DFT results

HSE06+D3 run on Ba₄Cl₃FAt₄ (I4̄2m) finished: calculated band gap = 4.28 eV
r²SCAN+rVV10 run on delafossite CoPdO₂, at a pressure of 7.5 GPa (remark: doubtful) finished: Drude plasma energy (along c) = 0.236 eV; vs experiment: CoPdO2 (R-3m): plasma energy = 0.285 eV (along c, at room temperature, from a fit to reflectance spectra, on a single crystal)